Calculated properties

Calculations on NaCdAsO4 (I-4) (on the lattice of NaZnAsO4) with DFT (LDA) (remark: doubtful: it relaxed to a cell whose proportions differ from the given one's by over 8%) yield a calculated E_gap of 2.2 eV.
Calculations on Heusler GdPd2In (+2% equibiaxial strain in (001), other strain components zero) with hybrid DFT (HSE06) yield a calculated E_gap of 0.0 eV.
Calculations on chalcopyrite silver aluminum sulfide (I-42d) with hybrid DFT (HSE06) yield a calculated E_gap of 3.1 eV. Measurements on it find a band gap of 3.13 eV (chalcopyrite).
Calculations on gallium antimonide (applied [110]–[001] shear of +4.5%) with r2SCAN0 yield a calculated E_gap of 1.4 eV. In the lab, unstrained GaSb (cubic, F-43m) shows a band gap of 0.72 eV (300 K).
Calculations on B2PAs (P-4m2) with DFT-PBEsol yield a calculated E_gap of 0.9 eV.
With MS2, we obtain for LaMg2Zn2 (I4/mmm) (at the lattice parameters of SrMg2Zn2) a calculated E_gap of 0.0 eV.
With MN15, we obtain for BaSr2MgTe4 (P2/m) a calculated E_gap of 3.3 eV.
With DSH, we obtain for Al2BAs3 (I-4m2) (biaxially strained by -1.5% in the (001) plane) a calculated E_gap of 1.5 eV.
Calculations on SrMgPdSi2 (F222) with TM yield a calculated E_gap of 0.0 eV.
Calculations on LiBC4P4 (P-43m) with DFT (r2SCAN) yield a calculated E_gap of 3.3 eV.
With r2SCAN+rVV10, we obtain for TaNbMoMn (Imm2) a calculated E_gap of 0.0 eV.
Calculations on CuZn2GaTe4 (I-42m) (biaxially strained by -1.6% in the (100) plane) with DFT (r2SCAN) yield a calculated E_gap of 1.2 eV.
With M06-2X, we obtain for La2Mn2O3Se2 (I4/mmm) a calculated E_gap of 5.9 eV. Experimentally, it has an optical gap of 1.56 eV (single crystal, dark exciton).
Calculations on Nb3CuN (Pm-3m) (at the lattice parameters of Nb3AuN) with PBEsol+DMFT yield a calculated E_gap of 0.0 eV.
Calculations on Nb3Mo2WB6 (C2) with DFT (r2SCAN) yield a calculated E_gap of 0.0 eV.
With hybrid DFT (HSE06), we obtain for Ca3AsClBr2 (P4/mmm) a calculated E_gap of 2.5 eV.
With HISS+SOC, we obtain for AgGa4AlTe8 (P-42m) a calculated E_gap of 1.1 eV.
With SCAN+rVV10, we obtain for CsKF2 (R-3m) a calculated E_gap of 6.5 eV.
With DFT (LDA), we obtain for AuGaS2 (I-42d) a calculated E_gap of 0.0 eV.
With r2SCAN+D3(BJ), we obtain for Mo4S5Se3 (Cm) a calculated E_gap of 0.9 eV.
With DFT (r2SCAN), we obtain for Ba2FeSbO6 (Fm-3m) (remark: not the ground state) a calculated E_gap of 1.4 eV.
Calculations on CaPtAs2O8 (C2/m) (+2% biaxial strain in the (001) plane) with hybrid DFT (HSE06) yield a calculated E_gap of 3.2 eV.
Calculations on TiAl2 (P63/mmc) (at the lattice parameters of ScAl2) with HSEsol+SOC yield a calculated E_gap of 0.0 eV.
Calculations on Ca6Al2C (C2/m) (on the lattice of Ca6Al2O) with HSE12s yield a calculated E_gap of 0.0 eV.
With r2SCAN-L, we obtain for HfW2C2 (R-3m) a calculated E_gap of 0.0 eV.
Calculations on CsLiZnF6 (P312) (+1.5% shear strain between [11-20] and [1-100]) with hybrid DFT (HSE06) (remark: doubtful) yield a calculated E_gap of 0.5 eV.
With vdW-DF-cx, we obtain for HfMo5 (P4/mmm) a calculated E_gap of 0.0 eV.
With GW (G₀W₀@r2SCAN), we obtain for MoSTe (R3m) a calculated E_gap of 0.8 eV.
With PBEsol+U, we obtain for Tl2SnZn2Te4 (C2/m) (at the lattice parameters of Cs2SnZn2Te4) a calculated E_gap of 0.5 eV.
With DFT (r2SCAN), we obtain for Au3Tl2InO6 (C2/m) a calculated E_gap of 0.0 eV.
With HISS+SOC, we obtain for SrPdCu4 (P-6m2) a calculated E_gap of 0.0 eV.
Calculations on MgFeF6 (R-3) with DFT (r2SCAN) yield a calculated E_gap of 0.0 eV.